formula, space group, case, theory, remark, net magnetic moment μ [μB/atom], measured
SnFe, -, "(10-11) film, thickness: approx. 8 Å", DFT-PBEsol, -, 1.05, -
hexagonal Al6Ga2Fe, "P-62m, #189", -, DFT-PBEsol, -, 0.04, -
(11-20)-oriented trigonal V2BaF6 surface, "P-31m, #162", d_slab = 11.0 Å, DFT (r2SCAN), not the ground state, 0.67, -
rhombohedral Pt3MnO8, "R-3m, #166", "sheet, 2-layer slab", DFT (LDA), not the ground state, 0.25, -
(001)-oriented tetragonal TiCeGe surface, "I4/mmm, #139", d_slab = 7.9 Å, GAM, -, 0.69, -
NaTmS2, R-3m, -, DFT-PBEsol, -, 0.49, -
(110)-oriented cubic AlNiRh2 surface, "Fm-3m, #225", d_slab = 6.2 Å, DFT (LDA), -, 0.22, -
(110)-oriented tetragonal Ni2PtCo3Fe4 surface, "P4mm, #99", d_slab = 8.0 Å, DFT-PBEsol, -, 1.81, -
(10-10)-oriented hexagonal Al3CoNb2 surface, "P63/mmc, #194", d_slab = 4.4 Å, WC, -, 0.10, -
(0001)-oriented rhombohedral Pt3MnSb8 surface, "R-3, #148", d_slab = 11.1 Å, hybrid DFT (HSE06), not the ground state, 0.25, -
Rh2CoAl, Fm-3m, -, hybrid DFT (HSE06), -, 0.64, -
SrMnSb2, P4/nmm, "(101) surface, 8.1 Å film", hybrid DFT (HSE06), not the ground state, 0.89, -
(100)-oriented orthorhombic IrCr surface, "Cmmm, #65", d_slab = 11.4 Å, DFT (r2SCAN), doubtful, 0.18, -
orthorhombic Mn5Ge, "Cmmm, #65", -, optB86b-vdW+SOC, -, 0.51, -
Al2VO5, Cmcm, -, hybrid DFT (HSE06), -, 0.12, -
Fe3Ni2, Pmna, "(001) surface, 11.3 Å film", DFT (r2SCAN), -, 2.00, -
(11-20)-oriented rhombohedral Ni3Pt3Co surface, "R3m, #160", d_slab = 5.3 Å, DFT (r2SCAN), -, 0.81, -
MnRhPtAl, F-43m, -, DFT-PBEsol, -, 1.13, -
Gd2O3, -, "(11-20) film, thickness: approx. 7 Å", hybrid DFT (HSE06), -, 2.80, -
(111)-oriented cubic Ni3Rh surface, "Pm-3m, #221", d_slab = 8.2 Å, hybrid DFT (HSE06), "doubtful: the run may have ended in a false, metastable or unconverged electronic or spin state", 0.99, -
tetragonal NiEuGe3, "I4mm, #107", -, DFT-PBEsol, -, 1.35, "saturation moment per atom 1.4 μB (BaNiSn3-type tetragonal, single crystal, in a saturating field, 1.8 K, single-crystal magnetisation)"
Co3Ni2O8, C2/m, "(100) surface, 13.3 Å film", DFT-PBEsol, -, 0.18, -
(010)-oriented orthorhombic GaNiAg2F8 surface, "Cmmm, #65", d_slab = 7.4 Å, DFT-PBEsol, -, 0.12, -
(110)-oriented tetragonal Al2PdFe surface, "P4/mmm, #123", d_slab = 6.2 Å, DFT-PBEsol, -, 0.37, -